First-principles data

At the PBEsol+SOC level, tetragonal Mn-Co-Ga compound MnCo3Ga4 (P4/mmm) (+3% [001] uniaxial strain, lateral dimensions fixed) shows an electronic density of states near the Fermi level (within about 0.2 eV) of 0.570 states/eV per atom, a largest atomic spin magnetic moment of 2.779 Bohr magnetons and a maximum absolute local orbital moment of 0.025 Bohr magnetons.
According to WC, orthorhombic Ta-Rh-Ir-Al compound TaRhIrAl (Pmmm) has an electronic density of states near the Fermi level (within about 0.2 eV) of 0.720 states/eV per atom and a mean Fermi velocity ⟨v_F⟩ of 3.964 10⁵ m/s.
At the HSE06 level, trigonal Sr-Mg-Ag-Zn compound SrMgAg2Zn2 (P-3m1) shows an electronic density of states near the Fermi level (within about 0.2 eV) of 0.382 states/eV per atom.
At the PBEsol level, Pd3Zn (Pm-3m) (remark: doubtful) shows an electronic density of states near the Fermi level (within about 0.2 eV) of 1.018 states/eV per atom.
According to r2SCAN+SOC, tetragonal Ta-Nb-W-Mo compound TaNbWMo (P4mm) has an electronic density of states near the Fermi level (within about 0.2 eV) of 0.641 states/eV per atom and a mean Fermi velocity ⟨v_F⟩ of 6.771 10⁵ m/s.
At the LAK level, PdAu2Zn2 (R-3m) shows an electronic density of states near the Fermi level (within about 0.2 eV) of 0.213 states/eV per atom.
According to v2-sregTM, B2 MnZn (Pm-3m) has an electronic density of states near the Fermi level (within about 0.2 eV) of 0.762 states/eV per atom, a mean Fermi velocity ⟨v_F⟩ of 3.772 10⁵ m/s, a spin polarization near the Fermi level of -47.24 % and a largest atomic spin magnetic moment of 3.469 Bohr magnetons. Experiment gives Mn0.50Zn0.50 (alloy, β1, CsCl type, Pm-3m) an ordered moment of 3.4 μB (for Mn, canted, total Mn moment, neutron diffraction).
According to PBEsol, CoIrAg (I4mm) has an electronic density of states near the Fermi level (within about 0.2 eV) of 1.189 states/eV per atom, a mean Fermi velocity ⟨v_F⟩ of 2.737 10⁵ m/s, a spin polarization near the Fermi level of -4.17 %, a Hill shear modulus of 85.81 GPa, a polycrystalline Young's modulus (Hill) of 224.4 GPa and a stiffness matrix element C11 of 342.0 GPa.
At the HSE03 level, rhombohedral Au-In-Sn compound Au2InSn (R3m) shows an electronic density of states near the Fermi level (within about 0.2 eV) of 0.381 states/eV per atom.
At the MS-B86bl level, tetragonal Au-Ag-Zn compound Au2AgZn (P4/mmm) shows an electronic density of states near the Fermi level (within about 0.2 eV) of 0.270 states/eV per atom and a mean Fermi velocity ⟨v_F⟩ of 11.86 10⁵ m/s.
According to r2SCAN, orthorhombic TiMo3CN (Imm2) has an electronic density of states near the Fermi level (within about 0.2 eV) of 0.465 states/eV per atom, an isotropically averaged Drude plasma energy of 4.099 eV and a direction-averaged ρλ of 12.09 10⁻¹⁶ Ω m².
According to PBEsol, tetragonal Pd2HfGe2 (palladium hafnium germanide) (I4/mmm) has an electronic density of states near the Fermi level (within about 0.2 eV) of 0.519 states/eV per atom.
According to PBEsol, Ti2MoSi (Ama2) has an electronic density of states near the Fermi level (within about 0.2 eV) of 1.212 states/eV per atom, a Hill shear modulus of 76.62 GPa, a polycrystalline Young's modulus (Hill) of 201.0 GPa, a ν_H of 0.311, an isotropic aggregate V_P of 6.704 km s⁻¹ and a polycrystalline transverse sound velocity of 3.508 km s⁻¹.
At the OFR2 level, hexagonal Zr2InN (zirconium indium nitride) (P63/mmc) (under biaxial strain of +1.5% in the (0001) plane) shows an electronic density of states near the Fermi level (within about 0.2 eV) of 0.431 states/eV per atom, a strain energy of 5.580 meV per atom and a direction-averaged in-plane stress σ_ip (positive for tension) of 3.544 GPa.
At the HSE06 level, trigonal Pt-Ag-Cu compound Pt3Ag2Cu (P-3m1) (uniaxial strain ε = -1% along [11-20]) shows an electronic density of states near the Fermi level (within about 0.2 eV) of 0.310 states/eV per atom, a strain energy of 1.211 meV per atom and a σ_uniaxial (tensile > 0) of -2.583 GPa.
According to optB86b-vdW, rhombohedral Pt-Au compound Pt2Au3 (R-3m) (under biaxial strain of +2% in the (0001) plane) has an electronic density of states near the Fermi level (within about 0.2 eV) of 0.493 states/eV per atom.
At the HSE03 level, rhombohedral Mn-Fe-Ni compound MnFe2Ni (R-3m) shows an electronic density of states near the Fermi level (within about 0.2 eV) of 0.437 states/eV per atom, a spin polarization near the Fermi level of -46.55 % and a largest atomic spin magnetic moment of 3.920 Bohr magnetons.
At the r2SCAN level, tetragonal Rh-Cu compound Rh5Cu (P4/mmm) (external pressure of 12 GPa) shows an electronic density of states near the Fermi level (within about 0.2 eV) of 1.182 states/eV per atom.
According to PBEsol, tetragonal Mg-Hf-Pd compound Mg3HfPd4 (P4/mmm) has an electronic density of states near the Fermi level (within about 0.2 eV) of 0.462 states/eV per atom, a stiffness matrix element C11 of 84.47 GPa, a stiffness matrix element C12 of 79.44 GPa, a stiffness matrix element C13 of 108.0 GPa, a stiffness matrix element C33 of 119.5 GPa and a stiffness matrix element C44 of 57.19 GPa.
According to r2SCAN+SOC, cubic Nb-Al compound NbAl (Fd-3m) (lattice parameters set to WAl values) has an electronic density of states near the Fermi level (within about 0.2 eV) of 0.686 states/eV per atom.
At the SCAN level, hexagonal Ag-Cu compound AgCu (P63/mmc) (lattice parameters set to SnCu values) shows an electronic density of states near the Fermi level (within about 0.2 eV) of 0.283 states/eV per atom and a mean Fermi velocity ⟨v_F⟩ of 8.601 10⁵ m/s.
According to PBEsol, trigonal MoPt2Se4Te2 (P-3m1) has an electronic density of states near the Fermi level (within about 0.2 eV) of 0.494 states/eV per atom and a largest atomic spin magnetic moment of 0.000 Bohr magnetons.
At the r2SCAN level, SnSi6C (P3m1) (at 10 GPa) shows an electronic density of states near the Fermi level (within about 0.2 eV) of 0.167 states/eV per atom.
According to r2SCAN, cubic tantalum carbide (applied [001]–[110] shear of +2.25%) has an electronic density of states near the Fermi level (within about 0.2 eV) of 0.302 states/eV per atom, a mean Fermi velocity ⟨v_F⟩ of 9.854 10⁵ m/s, an isotropically averaged Drude plasma energy of 8.463 eV, a direction-averaged ρλ of 6.948 10⁻¹⁶ Ω m², a strain energy of 3.500 meV per atom and a τ_shear of 4.532 GPa. When unstrained TaC (Fm-3m) is measured, the plasma energy is 7.9 eV (fit to optical phase data).
At the r2SCAN level, rhombohedral Ta-Mo compound TaMo6 (R-3m) (under biaxial strain of +1% in the (0001) plane) shows an electronic density of states near the Fermi level (within about 0.2 eV) of 0.486 states/eV per atom, a strain energy of 3.798 meV per atom and a direction-averaged in-plane stress σ_ip (positive for tension) of 3.849 GPa.
According to HSE06, trigonal TaNbSiC3 (P3m1) (lattice parameters set to TaCrSiC3 values) has an electronic density of states near the Fermi level (within about 0.2 eV) of 0.326 states/eV per atom.
According to r2SCAN, hexagonal Zr-Pt-Rh-Zn compound Zr3PtRh2Zn3 (P-62m) has an electronic density of states near the Fermi level (within about 0.2 eV) of 0.684 states/eV per atom, a Hill shear modulus of 44.30 GPa, a polycrystalline Young's modulus (Hill) of 121.4 GPa, a stiffness matrix element C11 of 216.3 GPa, a stiffness matrix element C12 of 136.0 GPa and a stiffness matrix element C13 of 132.3 GPa.
At the r2SCAN level, tetragonal tricopper silicide (P4/mmm) (lattice parameters set to Ru3Si values) shows an electronic density of states near the Fermi level (within about 0.2 eV) of 0.278 states/eV per atom, a mean Fermi velocity ⟨v_F⟩ of 8.532 10⁵ m/s, an isotropically averaged Drude plasma energy of 7.545 eV, an intraband plasma energy for polarisation parallel to the basal plane of 7.855 eV, a ħω_p,c of 6.884 eV and a direction-averaged ρλ of 8.677 10⁻¹⁶ Ω m².
At the LDA level, HfRu2Si2 (I4/mmm) shows an electronic density of states near the Fermi level (within about 0.2 eV) of 0.364 states/eV per atom.
At the vdW-DF-C09 level, trigonal Sr-La-Ag-Ga compound SrLaAg2Ga2 (P-3m1) (+2.4% [11-20] uniaxial strain, lateral dimensions fixed) (remark: doubtful: it relaxed to a cell whose proportions differ from the given one's by over 8%) shows an electronic density of states near the Fermi level (within about 0.2 eV) of 0.793 states/eV per atom, a strain energy of 4.500 meV per atom and a σ_uniaxial (tensile > 0) of 2.459 GPa.
At the r2SCAN level, antiperovskite Co3AlC shows an electronic density of states near the Fermi level (within about 0.2 eV) of 0.521 states/eV per atom.
According to PBEsol, HfTi2VN4 (P3m1) has an electronic density of states near the Fermi level (within about 0.2 eV) of 0.498 states/eV per atom, a Hill shear modulus of 151.9 GPa, a polycrystalline Young's modulus (Hill) of 388.8 GPa, a stiffness matrix element C11 of 543.9 GPa, a stiffness matrix element C12 of 169.2 GPa and a stiffness matrix element C13 of 148.4 GPa.